[revTPSS] B1 RbF: shear modulus (isotropic average) = 13.8 GPa, polycrystalline Young's modulus E = 34.7 GPa, aggregate Poisson's ratio = 0.259, single-crystal elastic constant C11 = 49.5 GPa, single-crystal elastic constant C12 = 11.4 GPa, single-crystal elastic constant C13 = 11.4 GPa; vs lab value: shear modulus 12.7 GPa (single crystal, Voigt-Reuss-Hill average of single-crystal constants), Young's modulus 33.35 GPa (NaCl structure, polycrystal, 298 K, Voigt-Reuss-Hill average of single-crystal constants, from single-crystal elastic constants), Poisson's ratio 0.299 (NaCl structure, polycrystal, 298 K, Voigt-Reuss-Hill average of single-crystal constants, from single-crystal elastic constants), C11 55.25 GPa (300 K), C12 12.5 GPa (rock salt, single crystal)
[HSE06] Mg7Si4O14(OH)2 (C2): bulk elastic modulus = 143 GPa; vs lab value: Mg1.75SiH0.5O4 (alloy, wadsleyite, Imma): bulk modulus 153 GPa (single crystal, hydrous; K0' fixed at 4, single-crystal X-ray diffraction)
[HSE06] K3SmGa3B12S12I (P6_322, hexagonal) (remark: 4f levels left out): computed smallest direct gap = 3.42 eV; vs lab value: optical gap 2.35 eV (diffuse reflectance)
[r2SCAN+D4] Li2GeO3 (Cmc21): bulk elastic modulus = 78 GPa
[revPBE+D3] wurtzite CdSe (P63mc) (remark: of the electrons alone, at long wavelengths): RI = 2.67, birefringence magnitude = 0.0172; vs lab value: refractive index 2.57 (wurtzite, single crystal), size of the birefringence 0.0195 (single crystal, at 2600 nm)
[LDA] DyFeO3 (Pnma) (remark: 4f moments left out): magnetic moment per atom = 0.20 μB/atom
[r2SCAN0] Be3Mn4Si3O12S (P-43n, cubic): Mn spin moment = 4.15 μB
[r2SCANh] orpiment (As2S3) (P21/c), on the r2SCAN+rVV10 structure: computed bandgap energy = 2.68 eV; vs lab value: band gap 2.6 eV (orpiment, approximate)
[vdW-DF2] Ni3B (Pnma, orthorhombic): ΔE_f = -0.14 eV atom⁻¹; vs lab value: formation enthalpy -88.9 kJ/mol (orthorhombic, 298 K)
[HSE06+D3] pyrochlore-type La2Zr2O7: bulk elastic modulus = 180 GPa; vs lab value: bulk modulus 168 GPa (powder, synchrotron XRD in a diamond anvil cell)
[r2SCAN+D3] TbMnO3 (Pnma, orthorhombic) (remark: without LO-TO splitting): highest phonon wavenumber at q = 0 (without LO–TO splitting) = 655 cm^-1; vs lab value: highest zone-centre phonon 612.2 cm⁻¹ (powder, polarized micro-Raman at room temperature)
[r2SCAN+D3] cubic CsPbCl3 (Pm-3m): volume = 35.9 Å^3/atom; vs lab value: volume 35.22 Å³/atom (diffraction)
[r2SCAN] matlockite-type PbBrF: E_coh = 3.52 eV atom⁻¹
[revTPSS] D022 VPt3: a-axis length = 3.841 angstrom, c = 7.830 angstrom; vs lab value: a = 3.839 Å (X-ray powder diffraction)
[CAM-B3LYP] 1T-SnS2, after r2SCAN+rVV10 structural relaxation: computed smallest direct gap = 5.35 eV; vs lab value: smallest direct gap 2.88 eV (optical measurement)
[HSEsol] C15 ZrFe2 (Fd-3m): a-axis length = 7.141 angstrom; vs lab value: a = 7.074 Å
[vdW-DF-cx] Ba2YCu3O7 (Pmmm, orthorhombic): shear modulus (isotropic average) = 62.8 GPa, polycrystalline Young's modulus E = 162 GPa, aggregate Poisson's ratio = 0.291, single-crystal elastic constant C11 = 234 GPa, single-crystal elastic constant C12 = 127 GPa, single-crystal elastic constant C13 = 73.1 GPa; vs lab value: shear modulus 63.09 GPa (powder, 0 K, ultrasonic pulse-echo), Young's modulus 182 GPa (orthorhombic, 300 K, self-flux grown, AFM force spectroscopy), Poisson's ratio 0.26 (nominal oxygen content)
[HSE06, corrected for spin-orbit coupling] chalcopyrite LiGaTe2 (I-42d): ΔE_f = -0.75 eV atom⁻¹
[HSEsol] Nd3Ni13B2 (P6/mmm, hexagonal): ΔE_f = -0.37 eV atom⁻¹
[revPBE] orthorhombic perovskite TbFeO3: volume = 11.8 Å^3/atom; vs lab value: volume 11.39 Å³/atom (diffraction)
[PBE+U] Mn4Nb2O9 (P-3c1, trigonal): a-axis length = 5.387 angstrom, c = 14.500 angstrom; vs lab value: a = 5.329, c = 14.315 Å (diffraction)
[optB86b-vdW] NiO (Fm-3m): single-crystal elastic constant C33 = 374 GPa, single-crystal elastic constant C44 = 56.6 GPa, single-crystal elastic constant C66 = 56.6 GPa; vs lab value: C44 105 GPa (298 K, ultrasonic)
[G0W0@r2SCAN] calcite-type GaBO3 (R-3c, rhombohedral), geometry: r2SCAN: computed bandgap energy = 7.31 eV
[rev-vdW-DF2] TiBr2 (P-3m1, trigonal): Ti spin moment = 1.26 μB
[r2SCAN+D3] InSb (remark: without LO-TO splitting): highest phonon wavenumber at q = 0 (without LO–TO splitting) = 178 cm^-1; vs lab value: highest zone-centre phonon 184.8 cm⁻¹
[HSEsol] Ba (Im-3m): single-crystal elastic constant C33 = 12.1 GPa, single-crystal elastic constant C44 = 10.7 GPa, single-crystal elastic constant C66 = 10.7 GPa; vs lab value: C44 9.5 GPa (300 K, inelastic neutron scattering)
[AM05] NaCrSi2O6 (C2/c, monoclinic): magnetic moment per atom = 0.30 μB/atom
[SCAN] zabuyelite (Li2CO3) (C2/c): computed smallest direct gap = 5.97 eV; vs lab value: optical gap 7.5 eV (roughly, between 7.1 and 7.6 eV by the onset's assumed shape, at 295 K, by reflection electron energy loss spectroscopy)
[vdW-DF-cx] α-Mg: bulk elastic modulus = 35 GPa; vs lab value: bulk modulus 35.6 GPa (hcp, 298 K, annealed)
[HSE06+D3] CeRu4Sb12 (Im-3): a-axis length = 9.132 angstrom; vs lab value: a = 9.266 Å (filled skutterudite)
[r2SCANh] LuCd4O(BO3)3 (Cm, monoclinic): ΔE_f = -2.25 eV atom⁻¹
[OFR2] CeRh3 (Pm-3m): ΔE_f = -0.60 eV atom⁻¹